Formula  Space group  System  Theory  Remark  Result  expt.
LiTaIrAl  F4̄3m  under 4 GPa  r²SCAN  -  ε(0) 30  -
RbTlI₂  R3m  -  GGA-PBEsol  -  Debye temperature from elastic wave velocities 97.67 K  -
AlN  Fm3̄m  [111] axis strained uniaxially by +0.8%  DFT-LDA  -  mean atomic volume 8 Å³/atom  unstrained AlN (P63mc): volume = 10.43 Å³/atom (diffraction)
Ni₂InSb  P6̄m2  -  BLYP  -  density of states within about 0.2 eV of the Fermi energy 0.640 states/eV per atom; average Fermi velocity 5.593 10⁵ m/s  -
MgCdGe2P4  I-4  on the lattice of MgCdSi2P4  HISS  -  computed direct gap Eg,dir 2.214 eV  -
Co₇Al  Fm3̄m  -  optB88-vdW  -  density of states within about 0.2 eV of the Fermi energy 1.335 states/eV per atom; spin polarisation in the vicinity of the Fermi level -63.55 %; largest atomic spin magnetic moment 1.422 μ_B  -
Hf3RuN4  Cmmm  -  DFT-LDA  doubtful: it relaxed to a cell whose proportions differ from the given one's by over 8%  density of states within about 0.2 eV of the Fermi energy 0.598 states/eV per atom  -
RbLi5Bi2  P3m1  -  r²SCAN+D3(BJ)  -  mean atomic volume 27 Å³/atom  -
RhSi₂  I4/mcm  -  MS2  -  density of states within about 0.4 eV of the Fermi energy 0.308 states/eV per atom  -
delafossite AgAlO₂  R3̄m  +0.5% biaxial strain parallel to (0001)  DD-RSH-CAM  -  computed direct gap Eg,dir 5.147 eV  -
CaNi₂Al  R3̄m  -  GGA-PBEsol  -  mean atomic volume 18 Å³/atom  -
Y4NS3  Cmmm  -  rSCAN  -  density of states within about 0.2 eV of the Fermi energy 0.318 states/eV per atom  -